According to rev-vdW-DF2, PtNb2S6 (space group C2/m) (+1.2% biaxial strain in the (001) plane) has a calculated Eg of 0.00 eV. According to EAM (force field), CoPt₂Ni₉ (space group P3̄m1) has a volume of 11.2 A^3/atom. At the HSE06 hybrid DFT level, Ca₄Ti₃O₁₀ (space group I4/mmm) shows a calculated Eg of 3.37 eV. At the DD-PBE0 level, Cs₂Ag₂HfSe₄ (space group C222) shows a calculated Eg of 3.05 eV. At the r2SCAN meta-GGA level, Sr₅Bi₂OS (space group P4/mmm) shows a calculated min. direct gap of 1.262 eV. At the HSE06 hybrid DFT level, RhAl₃ (space group P6₃/mmc) shows a ΔEf of -0.81 eV/atom. According to HSE06 hybrid DFT, Fe₂IrRh₃Pt₃ (space group Cm) (remark: not the ground state) has a density of states within about 0.2 eV of the Fermi energy of 0.586 states/eV per atom, a spin polarization ratio near the Fermi energy of -11.14 % and a highest spin magnetic moment among all atomic sites of 3.652 μ_B. At the DFT (PBEsol) level, Ca₃Re₂O₇ (space group I4/mmm) (remark: without LO-TO splitting) shows a top zone-centre optical mode of 793 1/cm. According to PBEsol+D3, chalcopyrite copper aluminum ditelluride ([001] axis strained uniaxially by -2.25%) has a CBM effective mass of 0.10 m_0. At the r2SCAN+rVV10 level, C₈H₅NiS₅ (space group P2₁) (under 3 GPa pressure) shows a volume of 11.9 A^3/atom. When C8H5NiS5 (P21) at ambient pressure is measured, the volume is 14.36 Å³/atom (293 K, diffraction). At the r2SCAN meta-GGA level, V₃Cr₃Sb₂ (space group R32) (under 10 GPa pressure) shows a volume of 13.4 A^3/atom. According to rVV10, C12H16HgN2S8 (space group C2/m) has an average of the 2 shortest interatomic distances from the Hg site of 2.263 Å. According to PET-MAD-S 1.6 (machine-learned potential), Ga₄BAs₄Sb (space group R3m) has a polycrystalline shear modulus in the Voigt-Reuss-Hill approximation of 43.18 GPa, an aggregate Young's modulus Y (VRH) of 107.0 GPa, a stiffness matrix element C11 of 124.4 GPa, a stiffness matrix element C12 of 39.65 GPa, a stiffness matrix element C13 of 33.27 GPa and a stiffness matrix element C33 of 156.4 GPa. According to rev-vdW-DF2, TiSn₃SSe₇ (space group Pm) has a density of states within about 0.4 eV of the Fermi energy of 0.336 states/eV per atom. At the SevenNet-0 (machine-learned potential) level, Hg₂Be₃Se₃Te₂ (space group Cm) ([010] axis strained uniaxially by -1%) shows a total energy per atom referenced to zero strain of 0.382 meV atom⁻¹ and a uniaxial stress σ (positive in tension) of -0.514 GPa. At the DFT (PBEsol) level, ordered Cd₀.₇₅Hg₀.₂₅Te (space group Pmm2) shows a volume of 34.0 A^3/atom. According to HSE06 hybrid DFT, Mn2MoN (space group R3m) (-1% biaxial strain in the (11-20) plane) has a calculated Eg of 0.00 eV. At the r2SCAN meta-GGA level, NiWSe₄ (space group P2/c) ([100] axis strained uniaxially by +1.5%) shows a volume of 19.3 A^3/atom. According to HSE06 hybrid DFT, Zr2Ni4ZnAl (space group P-3m1) has a volume of 14.4 A^3/atom. According to GW (G₀W₀@r2SCAN), Sr₂NiF₆ (space group Cmce) (remark: doubtful) has a calculated min. direct gap of 4.299 eV. At the PET-OMAD-S (machine-learned potential) level, Ga₅Sb₂AsS₃ (space group Pmm2) shows a wavenumber of the lowest-lying optical phonon at the Brillouin zone centre (negative if imaginary) of 39.19 1/cm. According to r2SCAN+D3(BJ), C₁₆H₁₀ZnN₄O₂ (space group P1̄) has a hole effective mass (harmonic mean over directions) of 2.291 m_0. At the DFT (PBEsol) level, NiCuAl₂ (space group P4/mmm) (remark: without LO-TO splitting) shows a top zone-centre optical mode of 354 1/cm. According to r2SCAN-L, AlInBi₄Se₈ (space group P2/m) ([100] axis strained uniaxially by +2%) has a density of states within about 0.4 eV of the Fermi energy of 0.373 states/eV per atom.